Calculated properties

* Mo1 O8 V2 [Cmm2]: r²SCAN+rVV10 volume 12.9 Å³ per atom [experimental value: volume 13.18 Å³/atom (diffraction)]
* sodium hexafluoroindate (Na3InF6) [P21/c]: HSE06 hybrid DFT calculated band gap 7.63 eV
* Au1 Sc2 [Pnma]: GGA-PBEsol shear modulus 32 GPa, Young's modulus 87 GPa
* La2 O5 Sr2 [Cmcm]: DD-r²SCANH with spin-orbit coupling excess of the least direct gap over the band gap by DD-r2SCANH 0.10 eV